ordered MgCu₂Si₀.₅Ge₀.₅S₃Se (Cm) by WC => harmonic average of the effective mass of holes over crystal directions 0.489 m₀
Pb₃HgSe₂Te₂ (R3̄m) by r²SCAN => harmonic average of the effective mass of holes over crystal directions 0.945 m₀
InNbO₄ (P2/c), +2% (001) biaxial strain by r²SCAN => volume 12 Å³/atom; vs measured: unstrained InNbO4 (P2/c): volume 11.96 Å³/atom (diffraction)
ordered Cd₀.₆Zn₀.₄Te (R3m) by SevenNet-l3i5 (machine-learned potential) => volume 34 Å³/atom
ordered RaSrSi₀.₅Ge₀.₅ (P4̄m2), with the lattice vectors of Ba₂Sr₂SiGe by HSE06 => calculated VBM–CBM gap 0.4 eV
AlWTiHf₂N₅ (Imm2) by PET-OMat-S (machine-learned potential) => volume 10 Å³/atom
C₁₄H₁₀Br₄FeS₉ (P1̄) by HSE06+D3(BJ) => calculated VBM–CBM gap 0.6 eV
inverse perovskite Ca₃SnO, under 0.5 GPa pressure by r²SCAN50 => volume 22 Å³/atom; vs measured: Ca3SnO (Pm-3m) at ambient pressure: volume 22.59 Å³/atom (diffraction)
MgSnSi₂O₇ (C2), with the lattice vectors of MgTiSi₂O₇ by LDA => calculated VBM–CBM gap 3.9 eV
Hg3ZnTe4 (Amm2) by PBEsol+D3(BJ) (remark: doubtful: it includes the strain energy of another functional's geometry) => energy per atom referenced to the I4̄2m atomic arrangement 8.614 meV/atom
AuPd₄ (I4/mmm) by EAM (force field) (remark: without LO-TO splitting) => maximum zone-center phonon frequency (no LO-TO splitting) 197 cm^-1
CaGaAsO (P6₃mc) by HISS => second-order elastic constant C13 34.81 GPa, second-order elastic constant C33 105.4 GPa, second-order elastic constant C44 31.49 GPa, Poisson's ratio νH in the Hill approximation 0.257, aggregate compressional wave velocity VP 5.342 km/s, transverse sound velocity vt of the polycrystalline aggregate 3.055 km/s